Formula & Space group & Case & Method & Remark & Result & measured \\
\hline
monoclinic KMgCuSe₂ (potassium magnesium copper selenide) & #13 & under 2 GPa pressure & HSE & - & calculated bandgap 3.16 eV & - \\
rhombohedral ordered Ga₀.₅Al₀.₅P₀.₅As₀.₅ & #160 & - & GFN1-xTB (tight binding) & - & V/N 22.2 Å³/atom & - \\
Ta2TiSi2C5 & P3m1 & -3% biaxial strain in the (11-20) plane & GGA-PBEsol & without LO-TO splitting & ω_max(Γ) 798 cm^-1 & - \\
hexagonal PtIr₂Cu₃ intermetallic & #187 & under biaxial strain of +2.25% in the (0001) plane & GGA-PBEsol & - & calculated bandgap 0.00 eV & - \\
monoclinic SrPb₅Te₆ (strontium lead telluride) & #12 & under 3 GPa pressure & GGA-PBEsol & - & V/N 32.0 Å³/atom & - \\
rhombohedral Nb₂HfSi₂C₅ & #160 & - & PET-OMat-S (machine-learned potential) & - & lowest zone-center optical phonon frequency (negative if imaginary) 38.11 cm^-1 & - \\
monoclinic ordered AlSe₀.₅S₀.₅ & #8 & - & r2SCAN0 & - & calculated bandgap 3.09 eV & - \\
RhSn2 & I4/mcm & +2% biaxial strain in the (001) plane & r²SCAN & doubtful & E_strain 11.17 meV/atom & - \\
tetragonal RuNiRh intermetallic & #107 & - & GGA-PBEsol & - & direction-averaged resistivity scaling figure of merit (ρ0λ) 4.985 10⁻¹⁶ Ω m²; ab-plane ρ × λ 4.504 10⁻¹⁶ Ω m²; ρλ product along [001] 6.337 10⁻¹⁶ Ω m²; Poisson's ratio (Voigt–Reuss–Hill average) 0.275; polycrystalline longitudinal sound velocity 6.419 km/s; transverse sound velocity vt of the polycrystalline aggregate 3.578 km/s & - \\
GaS & R3m & - & r2SCAN0 & - & calculated bandgap 3.20 eV & GaS (3-layer polytype, R3m): band gap 2.53 eV (nanostructure, optical) \\
TaNb3C2As2 & P3m1 & - & LDA & - & density of states within about 0.2 eV of the Fermi energy 0.349 states/eV per atom & - \\
Co4HfZrSi4 & Cmmm & - & GGA-PBEsol & - & Debye temperature (elastic) 543.4 K & - \\
orthorhombic Al₅As₃O₃ & #25 & - & SevenNet-0 (machine-learned potential) & - & lowest zone-center optical phonon frequency (negative if imaginary) 62.79 cm^-1 & - \\
InGa2Al2P5 & Cm & - & PET-OMat-S (machine-learned potential) & - & Debye temperature (elastic) 416.2 K & - \\
trigonal ZnCoSr₂O₂Se₂ & #156 & - & BLYP & not the ground state & magnetic moment per atom 0.38 μB/atom & - \\
Ag3In & Pmm2 & - & optB88-vdW & doubtful: it relaxed to a cell whose proportions differ from the given one's by over 8% & density of states within about 0.2 eV of the Fermi energy 0.307 states/eV per atom; avg. Fermi velocity vF 9.862 10⁵ m/s & - \\